First-principles data

HSE06+BSE predicts that hexagonal yttrium(III) oxide [#164] ([0001], [11-20] shear strain component = +3.6%) has a n(589 nm) with excitonic effects of 2.167. Experimentally, unstrained Y2O3 (cubic, Ia-3) has a refractive index of 1.93 (at 589 nm). HSE06+BSE gives PbBr2 (lead dibromide) [#136] a n(589 nm) with excitonic effects of 2.643. As measured, PbBr2 (Pnma) has a refractive index of 2.53 (white light). HSE06+BSE predicts that Li3ClI2 [Imm2] (-0.75% biaxial strain in the (001) plane) has a n(589 nm) with excitonic effects of 1.986. HSE06+BSE predicts that InKO2 [#164] has a n(589 nm) with excitonic effects of 2.029. HSE06+BSE gives ZnMgO2 [#65] (under 3 GPa pressure) a n(589 nm) with excitonic effects of 1.903. HSE06+BSE predicts that cubic SrTiO3 [Pm-3m] (+3.38% shear strain between [110] and [001]) has a n(589 nm) with excitonic effects of 2.526. Experimentally, unstrained SrTiO3 (Pm-3m) has a refractive index of 2.4254 (at 560 nm, 293 K). HSE06+BSE gives AlSiCN [P3m1] (+1.2% biaxial strain in the (0001) plane) a n(589 nm) with excitonic effects of 2.517. HSE06+BSE predicts that β-NaFeO2-type magnesium silicon nitride (under biaxial strain of +2.25% in the (100) plane) has a n(589 nm) with excitonic effects of 2.165. HSE06+BSE gives zinc metagermanate ilmenite (cell parameters taken from ZnTiO3) a n(589 nm) with excitonic effects of 2.064. HSE06+BSE gives Cd2ZnC3N6 [#12] a n(589 nm) with excitonic effects of 2.186. HSE06+BSE predicts that Al2O3 (aluminium oxide) [#160] (under biaxial strain of +2.4% in the (10-10) plane) has a n(589 nm) with excitonic effects of 1.847. Experimentally, unstrained Al2O3 (sapphire, R-3c) has a refractive index of 1.769 (at 589.3 nm, 293 K). HSE06+BSE gives BeGeN2 [#122] (under biaxial strain of +0.8% in the (001) plane) a n(589 nm) with excitonic effects of 2.335. HSE06+BSE gives Al2GaBN4 [#121] (under biaxial strain of -1% in the (001) plane) a n(589 nm) with excitonic effects of 2.287. HSE06+BSE predicts that zinc-blende ZnS [F-43m] (+3% shear strain between [110] and [001]) has a n(589 nm) with excitonic effects of 2.607. Experimentally, unstrained ZnS (β, cubic, F-43m) has a refractive index of 2.368 (single crystal, at 589 nm). HSE06+BSE predicts that zinc blende beryllium selenide (under biaxial strain of +0.8% in the (110) plane) has a n(589 nm) with excitonic effects of 2.636. HSE06+BSE predicts that Ba2SSe [R-3m] has a n(589 nm) with excitonic effects of 2.558. HSE06+BSE predicts that tetragonal hafnium dioxide (under 5 GPa pressure) has a n(589 nm) with excitonic effects of 2.302. In experiments on HfO2 (phase not stated) at ambient pressure, the refractive index is 1.95 (infrared). HSE06+BSE gives ZnBeTe2 [#115] (under uniaxial strain of -0.75% in the [001] direction) a n(589 nm) with excitonic effects of 3.153. HSE06+BSE gives Ga3InO6 [#148] a n(589 nm) with excitonic effects of 2.071. HSE06+BSE gives LuBaO2Cl [#99] (cell parameters taken from BaLaO2Cl) a n(589 nm) with excitonic effects of 1.939. HSE06+BSE predicts that CdRb2F2I2 [#139] (under biaxial strain of -1.5% in the (001) plane) has a n(589 nm) with excitonic effects of 1.993. HSE06+BSE gives wurtzite aluminium nitride (-2.4% (11-20) biaxial strain, out-of-plane dimension fixed) a n(589 nm) with excitonic effects of 2.183. Experiment gives unstrained AlN (wurtzite, P63mc) a refractive index of 2.15 (300 K, infrared). G0W0+BSE predicts that Al2GaInN4 [#12] (under 5 GPa pressure) has a n(589 nm) with excitonic effects of 2.480. G0W0+BSE predicts that Al3GaN4 [#115] has a n(589 nm) with excitonic effects of 2.237. HSE06+BSE predicts that Ga4SrO7 [#15] (under uniaxial strain of -0.75% in the [010] direction) has a n(589 nm) with excitonic effects of 1.834. HSE06+BSE gives alpha-trisilicon tetranitride a n(589 nm) with excitonic effects of 2.100. In the lab, Si3N4 (P31c) shows a refractive index of 2.1 (α, single crystal). HSE06+BSE gives AlScGa6O12 [#148] a n(589 nm) with excitonic effects of 2.070. HSE06+BSE predicts that CaGa2Se4 (calcium selenogallate) [#97] has a n(589 nm) with excitonic effects of 2.815. HSE06+BSE predicts that wolframite-type GaTaO4 [P2/c] (+1% uniaxial strain along [100]) has a n(589 nm) with excitonic effects of 2.263. G0W0+BSE predicts that LiNaK2Se2 [#115] has a n(589 nm) with excitonic effects of 2.093. HSE06+BSE predicts that β-SrBr2 [Fm-3m] has a n(589 nm) with excitonic effects of 2.012. HSE06+BSE gives KFrI2 [#166] (under biaxial strain of -1.5% in the (0001) plane) a n(589 nm) with excitonic effects of 1.948.